First-principles data

- Hg4Bi7Sb (space group P3m1, no. 156): r2SCAN density of states within about 0.4 eV of the Fermi level 0.270 states/eV per atom, highest zone-centre vibration of the computed cell 122.6 cm⁻¹, energy of mixing from HgSb2 and HgBi2 in the P-3m1 structure -0.024 meV/atom
- Hf3ZrTi2Au3Cu3 (space group Cmm2): PBEsol density of states within about 0.4 eV of the Fermi level 0.548 states/eV per atom
- ZrTaPd10 (space group C2/m): LDA density of states within about 0.4 eV of the Fermi level 0.516 states/eV per atom
- TiRuSi (space group Pnma, no. 62): LDA density of states within about 0.4 eV of the Fermi level 0.607 states/eV per atom
- ZrAgIn (space group Cmcm, no. 63): PBEsol density of states within about 0.4 eV of the Fermi level 0.664 states/eV per atom
- ZnHg5Te6 (space group I222, no. 23): r2SCAN density of states within about 0.4 eV of the Fermi level 0.071 states/eV per atom
- PdNb2S4Se2 (space group C2/m): LDA density of states within about 0.4 eV of the Fermi level 0.182 states/eV per atom
- TaRh (space group P4/mmm, no. 123): rev-vdW-DF2 density of states within about 0.4 eV of the Fermi level 0.784 states/eV per atom
- LaYSc2Au4Ga4 (space group C2/m, no. 12): HSE06 density of states within about 0.4 eV of the Fermi level 0.343 states/eV per atom
- L10 IrMn (space group P4/mmm): HSE06 density of states within about 0.4 eV of the Fermi level 0.784 states/eV per atom, largest spin moment on one atom 4.192 μB
- In (space group Cmcm): r2SCAN density of states within about 0.4 eV of the Fermi level 0.455 states/eV per atom, Drude plasma energy (mean over directions) 10.26 eV, resistivity times mean free path, ρλ (mean over directions) 7.363 10⁻¹⁶ Ω m² [experimental value: In (I4/mmm): plasma energy 10.9 eV (unrestricted Drude plus two-Lorentz fit)]
- Ba3Pd3Zn3CdSi2 (space group Cm, no. 8): r2SCAN density of states within about 0.4 eV of the Fermi level 0.539 states/eV per atom